CsCl-type IrGa by HSE06 → theoretical band gap 0.0 eV
monoclinic Zn2HgSe2Te in Cm, monoclinic, sheared by +1.5% between the [100] and [010] axes by Stillinger-Weber (force field) (remark: without LO-TO splitting) → highest zone-center phonon frequency 320 cm⁻¹
orthorhombic ordered CsSnCl2.5I0.5 in Amm2, orthorhombic, (001) plane strained biaxially by +2% by r²SCAN (remark: without LO-TO splitting) → highest zone-center phonon frequency 267 cm⁻¹
orthorhombic SrZnGa in Imm2, orthorhombic by BLYP (remark: doubtful: it includes the strain energy of another functional's geometry) → formation energy -0.4 eV per atom
KYO2 in P63/mmc by PBEsol → theoretical smallest direct gap 4.236 eV
orthorhombic ordered Mg0.6Zn0.2Cd0.2 in Imm2, orthorhombic, external pressure of 1.5 GPa by LDA → density of states within about 0.2 eV of the Fermi level 0.305 states/eV per atom
monoclinic ordered Sc0.5Al0.5N in P2/m, monoclinic by r²SCAN → shear modulus (Hill average) 168.1 GPa, Young's modulus (Hill average) 405.9 GPa, Poisson's ratio (Hill average) 0.207, longitudinal speed of sound in a polycrystal 10.43 km/s, transverse speed of sound in a polycrystal 6.340 km/s
rhombohedral RbNbO3 in R3m, rhombohedral by PET-OMAD-S (machine-learned potential) → volume 13 Å³ per atom [experiment: RbNbO3 (P-1): volume = 17.27 Å³/atom (diffraction)]
triclinic BeAg2GeTe3Se in P1, triclinic, (001) plane strained biaxially by +3% by PET-OMAD-S (machine-learned potential) (remark: without LO-TO splitting) → highest zone-center phonon frequency 462 cm⁻¹
trigonal CaVZnF6 in P312, trigonal, (0001) plane strained biaxially by +2.4% by PBEsol → net magnetic moment 0.3 μB per atom
rock-salt CdS in Fm-3m, +0.5% biaxial strain in the (110) plane by HISS → theoretical smallest direct gap 3.415 eV, energy relative to the unstrained cell 0.461 meV/atom, mean in-plane stress, positive in tension 0.734 GPa [experiment: unstrained CdS (wurtzite, P63mc): band gap = 2.42 eV (at Γ)]
monoclinic Ni10SnSb in C2/m, monoclinic by WC → density of states within about 0.4 eV of the Fermi level 1.393 states/eV per atom
Mg2CdHgTe4 in I-4 by PBEsol+D3 → elastic constant C13 39.79 GPa, elastic constant C33 54.37 GPa, elastic constant C44 16.08 GPa, Poisson's ratio (Hill average) 0.383, longitudinal speed of sound in a polycrystal 3.263 km/s, transverse speed of sound in a polycrystal 1.421 km/s
tetragonal SnSi5 in I-4m2, tetragonal by PBEsol → shear modulus (Hill average) 51.23 GPa, Young's modulus (Hill average) 127.2 GPa, elastic constant C11 158.3 GPa, elastic constant C12 31.67 GPa, elastic constant C13 55.67 GPa
rhombohedral SrAg6F8 in R-3, rhombohedral, uniaxial strain ε = -3% along [1-100] by PBEsol → volume 15 Å³ per atom
trigonal Li2AgIrCl6 in P-3m1, trigonal by SCAN → theoretical band gap 2.3 eV